DFT results

[HSE06] rhombohedral CN₃Zr₄ [R3̄m], +1.5% shear, axes [0001] and [11̄00]: calculated band gap = 0.00 eV
[r²SCAN] orthorhombic Al₂TaTi₃W₆ [Imm2]: calculated band gap = 0.00 eV
[PBE0] rhombohedral As₄B₄InN [R3m], (101̄0) plane strained biaxially by -1.2%: calculated band gap = 1.73 eV
[LDA] monoclinic AlAuGa₂Sb₄ [C2/m]: calculated band gap = 0.00 eV
[rVV10] rhombohedral Bi₄HgIn₄Se [R3m]: calculated band gap = 0.00 eV
[r²SCAN] hexagonal AsC₂Ti₃ [P6₃/mmc]: calculated band gap = 0.00 eV
[GGA-PBEsol] orthorhombic RuV₅ [Cmmm], (100) plane strained biaxially by +0.75%: calculated band gap = 0.00 eV
[HISS] Mn6SSe2Te3 [Pm], on the lattice of Mg6SSe2Te3: calculated band gap = 1.83 eV
[r²SCAN] monoclinic ordered ZnYCuAs₁.₅P₀.₅ [Cm], (001) plane strained biaxially by +1% (remark: doubtful: the gap is so narrow that the bands may be crossed or inverted): calculated band gap = 0.14 eV
[rev-vdW-DF2] monoclinic ordered Cd₀.₂₅Zn₀.₇₅Se₀.₇₅Te₀.₂₅ [Cm], +1.5% [001] uniaxial strain: calculated band gap = 0.16 eV
[r²SCAN] zinc-blende CdS [F-43m], +1.5% uniaxial strain along [111], other dimensions held: calculated band gap = 1.47 eV; vs observed: unstrained CdS (zincblende, F-43m): band gap 2.4 eV (300 K, direct)
[mTASK] orthorhombic CoLaY [Immm], -0.8% [100] uniaxial strain: calculated band gap = 0.00 eV
[HSE06] orthorhombic B₃V₂ [Cmcm], (001) plane strained biaxially by -2%: calculated band gap = 0.00 eV
[r²SCAN] Pb2SSe [I-42d]: calculated band gap = 0.84 eV; vs observed: PbS0.5Se0.5 (alloy, Fm-3m): band gap 0.33 eV (300 K)
[HSEsol] trigonal C₃Si₂Ta [P3m1], +1% [0001] uniaxial strain: calculated band gap = 0.00 eV
[LDA] orthorhombic ordered Sn₀.₅Ge₀.₅O₂ [Pmmm], +4.5% [100] uniaxial strain: calculated band gap = 0.67 eV
[HSEsol] tetragonal AuCu₂S₄Sb [I4̄2m], +1% [001] uniaxial strain (remark: doubtful): calculated band gap = 0.48 eV
[PBEsol+DMFT] monoclinic AgCrTe₄ [P2/m] (remark: not the ground state): calculated band gap = 0.00 eV
[HISS] trigonal Se₃TeTiW [P3m1]: calculated band gap = 0.00 eV
[HSE12+SOC] Ti3WN2 [Imma]: calculated band gap = 0.00 eV
[GGA-PBEsol] tetragonal Cu₂IrZn [P4/mmm]: calculated band gap = 0.00 eV
[GW (G₀W₀@r²SCAN)] Ga2AlN3 [I-4m2], at 7.5 GPa: calculated band gap = 4.34 eV; vs observed: Ga2AlN3 (alloy, P63mc): band gap 4.09 eV (film, photoluminescence peak)
[GLLB-SC] In2GaAlP4 [Pm], -3% uniaxial strain along [010]: calculated band gap = 1.67 eV; vs observed: unstrained Al0.25Ga0.25In0.5P (alloy, F-43m): band gap 2.25 eV (disordered alloy, at direct-indirect crossover composition)
[HSE06] orthorhombic ordered In₀.₈Al₀.₂As [Imm2]: calculated band gap = 0.74 eV
[HISS] Ca4SOF4 [C2/m]: calculated band gap = 6.08 eV
[PBEsol+DMFT] NbVBr6 [I4/mmm]: calculated band gap = 0.00 eV
[DD-r²SCANH] Rh2O3(II)-type aluminum(III) oxide: calculated band gap = 9.46 eV; vs observed: Al2O3 (phase not stated): band gap 8.8 eV (direct)
[HSE06] tetragonal Ca₂MnO₆Se [I4/m] (remark: not the ground state; doubtful: the gap is so narrow that the bands may be crossed or inverted): calculated band gap = 0.02 eV
[DD-r²SCANH] Sr2AlNbO6 [Fm-3m], +1% biaxial strain in the (110) plane: calculated band gap = 5.39 eV
[HSE06] rhombohedral ordered In₀.₆Al₀.₄As [R3m], lattice parameters set to In₃Al₂P₅ values: calculated band gap = 1.44 eV
[HSEsol] BaCuGaGe2 [I-4m2], on the lattice of BaAgGaGe2: calculated band gap = 0.00 eV
[DD-r²SCANH] triclinic BrI₂ [P1]: calculated band gap = 2.58 eV